Simulation summary

TaSr$_5$KO$_8$ in Immm, no. 71 was studied in r2SCAN meta-GGA, where its energy of formation equals -2.9 eV/atom. H|Si2|Cl at +1% strain with 18×10¹² holes per cm² was studied in our DFT code (LDA, charged gate), where its Stark shift of the gap equals -29 meV, its gate voltage equals -1.78 V and its capacitance-equivalent thickness equals 1.70 nm. VNa$_3$OS$_3$ in Cmc2$_1$, no. 36 was studied in r2SCAN (on a learned potential's structures, which DFT didn't relax again where its forces were small, with any size correction from that potential's own relaxations), where its migration barrier for Na by vacancies in all three directions equals 0.78 eV. Within r2SCAN+rVV10, hafnium silicon telluride in P4/nmm, no. 129 is found to have a calculated band gap of 0.0 eV. The (114) surface of Pd6P in I4/mmm was studied in r2SCAN meta-GGA, where its work function equals 5.1 eV. Within r2SCAN meta-GGA, Sn$_3$CuRu$_2$Ta$_3$ in Cc, no. 9 is found to have a shear modulus of 72 GPa and a Young's modulus of 189 GPa. Within r2SCAN+rVV10, Cu$_2$SiSe$_3$ in Cc, no. 9 is found to have a net moment of 0.0 μB/atom. Within GGA-PBEsol, CH$_3$/H/P-terminated 3C-SiC(111) (Si face, θ = 1/3 each, ε = +1%) (remark: counted from the hydrogen-terminated face) is found to have an added surface stress of 2.10 N/m. YPaO4 in P4/mmm was studied in r2SCAN meta-GGA, where its net moment equals 0.0 μB/atom. CdAg$_2$Mg in Fm$\bar{3}$m, no. 225 was studied in GGA-PBE, where its density equals 7.74 g/cm³, its energy above competing phases equals -14 meV/atom, its cohesive energy equals 2.00 eV/atom and its states at Fermi level equals 0.28 per eV per atom. Rh$_5$Lu$_4$Ba in P4/mmm, no. 123 was studied in GGA-PBE, where its net moment equals 0.0 μB/atom. TlAs$_2$O$_6$ in P$\bar{3}$1m, no. 162 was studied in r2SCAN meta-GGA, where its net moment equals 0.0 μB/atom. Within our DFT code (PBE-D3), Zn2(acetylenedicarboxylate)(fumarate)(dabco) is found to have a binding of CF4 of 20.2 kJ/mol, a binding of NF3 of 17.5 kJ/mol, a largest sphere that fits of 6.76 Å and a largest sphere that passes of 5.7 Å. SrTl$_2$XeS$_2$ in R$\bar{3}$m, no. 166 was studied in r2SCAN+rVV10, where its energy of formation equals -1.0 eV/atom. ThBaNaF$_7$ in P2$_1$/m, no. 11 was studied in r2SCAN meta-GGA, where its density equals 5.73 g/cm³, its energy above competing phases equals 26 meV/atom and its cohesive energy equals 5.60 eV/atom. H3CO–Si–Si–OH dimers was studied in GGA-PBE, where its strain and crowding energy equals 0.13 eV per dimer. Al2O3: α-Al2O3 with 1 C and 2 Ga added, and 1 Al and 1 O removed, in charge state −1, structure 8789d1 was studied in r2SCAN meta-GGA, where its energy from the start equals -2.22 eV. Within GGA-PBE, CsTi3S6 in P-31m is found to have a density of 2.91 g/cm³, an energy above competing phases of -49 meV/atom, a cohesive energy of 4.94 eV/atom and a states at Fermi level of 0.46 per eV per atom. Ac2BiI2 in P-3m1 was studied in vdW-DF3-opt2, where its energy of formation equals -1.3 eV/atom. Experimentally, TiRu (Pm-3m) has a volume of 14.42 Å³/atom (diffraction). B2 TiRu in Pm-3m was studied in r2SCAN+rVV10, where its volume equals 14 Å³/atom. Within GGA-PBE, Os$_3$ReZrCe in P$\bar{3}$m1, no. 164 is found to have a density of 15.33 g/cm³, a cohesive energy of 7.54 eV/atom and a states at Fermi level of 1.29 per eV per atom. The (310) surface of Co$_4$P$_6$N$_{12}$S in I$\bar{4}$3m, no. 217 was studied in r2SCAN meta-GGA, where its surface energy equals 2.1 J/m2. The (105) surface of PrAlSi in I41md was studied in r2SCAN meta-GGA, where its surface energy equals 1.2 J/m2. Within VASP (PBEsol with hybrid band edges), B-doped Si (10^20.7 cm⁻³) grown at 900 °C is found to have a log10 of the holes per cm³ of 20.68, a log10 of the solubility per cm³ of 19.36 and a supersaturation of 0.678 eV. Within GGA-PBEsol, the Y$_3$Si$_5$–Si junction with doping density N = 3 × 10²⁰ cm⁻³ is found to have a work of separation of 2.84 J/m². Within r2SCAN meta-GGA, the (001) surface of CuGeP$_2$ in I$\bar{4}$2d, no. 122 is found to have a work function of 5.1 eV. Within r2SCAN meta-GGA, TlCa2BiO6 in R3 is found to have an energy of formation of -1.9 eV/atom. Within r2SCAN meta-GGA, RuAc$_2$SiAs in P4/nmm, no. 129 is found to have an energy of formation of -1.1 eV/atom. Within GGA-PBEsol, Mo$_2$Hf$_3$C$_4$ in C2/m, no. 12 is found to have a volume of 12 Å³/atom. Within HSE06 hybrid DFT, Ac$_2$PoO$_2$ in I4/mmm, no. 139 is found to have a calculated least direct gap of 2.61 eV. Ag$_2$Ti$_2$N in P$\bar{3}$m1, no. 164 was studied in GGA-PBEsol, where its energy of formation equals -0.8 eV/atom. Within band alignment (HSE06, as a correction to r2SCAN+rVV10), the (001) surface of CdK$_2$I$_2$F$_2$ in I4/mmm, no. 139 is found to have a limiting barrier from CdTe by HSE06 of 0.96 eV, a barrier for electrons from CdTe by HSE06 of 0.96 eV and a barrier for holes from CdTe by HSE06 of 1.22 eV.